Ag1 Ti1 (P-3m1) by PW91 -> V/N 18 Å³/atom [experiment: Ag1 Ti1 (P4/mmm): volume = 17.17 Å³/atom (diffraction)]
N2 Nb1 V1 (P-6m2) by optB86b-vdW -> V/N 10 Å³/atom
rock-salt CaS by PBEsol -> V/N 22 Å³/atom [experiment: volume = 23.03 Å³/atom (diffraction)]
ordered Mg0.5Zn0.5O (P-4m2) by PBE -> V/N 13 Å³/atom